{"compound": "Pd₂Co", "space_group": "Cmcm", "method": "MACE-MPA-0 (machine-learned potential)", "lowest optical phonon frequency at Γ (imaginary shown as negative) [1/cm]": 110.1}
{"compound": "Ru₂GeSi", "space_group": "P2₁", "system": "(010) biaxial strain, ε∥ = +2.4%, ε⊥ = 0", "method": "r2SCAN", "remark": "doubtful: the gap is so narrow that the bands may be crossed or inverted", "calculated energy band gap [eV]": 0.12, "experiment": "unstrained RuSi0.5Ge0.5 (alloy, P213): band gap = 0.2 eV (electrical transport)"}
{"compound": "NiFe₃", "space_group": "P6₃/mmc", "system": "pressure: 8 GPa", "method": "PBEsol+DMFT", "maximum long-time d-shell magnetic moment in the paramagnetic phase [μB]": 0.874, "max. d-shell μ_inst [μB]": 1.974, "effective mass enhancement": 2.158}
{"compound": "W3C", "space_group": "Pnma", "method": "r2SCAN", "calculated energy band gap [eV]": 0.00}
{"compound": "Rh₈Mo", "space_group": "I4/mmm", "system": "(001) in-plane biaxial strain of -2%", "method": "PET-OMAD-S (machine-learned potential)", "strain energy per atom [meV/atom]": 16.68, "avg. in-plane stress (+ = tension) [GPa]": -10.08}
{"compound": "NbZr₂B₆", "space_group": "R3̄m", "method": "LDA", "electronic density of states near the Fermi level (within about 0.2 eV) [states/eV per atom]": 0.211}
{"compound": "CoCu2Al4", "space_group": "C2/m", "system": "+3% biaxial strain in the (001) plane, other dimensions held", "method": "EAM (force field)", "remark": "doubtful: it relaxed to a cell whose proportions differ from the given one's by over 8%", "strain energy per atom [meV/atom]": 18.59, "avg. in-plane stress (+ = tension) [GPa]": 6.576}
{"compound": "InCa₂", "space_group": "P6̄2m", "method": "PET-OMAD-S (machine-learned potential)", "volume [Å³ per atom]": 31.8, "experiment": "InCa2 (Pnma): volume = 32.53 Å³/atom (diffraction)"}
{"compound": "orthorhombic CuSrO₂", "system": "+1% uniaxial deformation along [010]", "method": "HSE06", "volume [Å³ per atom]": 14.0}
{"compound": "Pb₅SSe₃Te", "space_group": "I4mm", "method": "r2SCAN", "lattice parameter along the a axis [Å]": 4.394, "unit cell dimension c [Å]": 31.43, "density [g cm⁻³]": 7.838, "mean distance to the closest neighbouring atom [Å]": 2.956}
{"compound": "TiCa₂O₄", "space_group": "I4/mmm", "method": "DD-RSH-CAM", "calculated min. direct gap [eV]": 5.042}
{"compound": "HgLi₂GeTe₂S₂", "space_group": "C2", "method": "PBEsol", "electron band mass [m₀]": 0.51}
{"compound": "AgScGe₂", "space_group": "P4/nmm", "method": "WC", "electronic density of states near the Fermi level (within about 0.2 eV) [states/eV per atom]": 0.479}
{"compound": "Ni₂PtFe₂Mn", "space_group": "P4mm", "method": "MACE-MPA-0 (machine-learned potential)", "C44 [GPa]": 118.4, "Voigt-Reuss-Hill Poisson ratio ν_VRH": 0.295, "isotropic aggregate VP [km s⁻¹]": 5.114, "vt (polycrystal) [km s⁻¹]": 2.758, "Debye temperature (elastic) [K]": 392.6}
{"compound": "In2SnS", "space_group": "Pmm2", "method": "PBEsol", "volume [Å³ per atom]": 30.6}
{"compound": "V₂CrTe₄", "space_group": "Cm", "method": "BEEF-vdW", "remark": "doubtful: it includes the strain energy of another functional's geometry", "formation energy from the elements [eV atom⁻¹]": -0.18}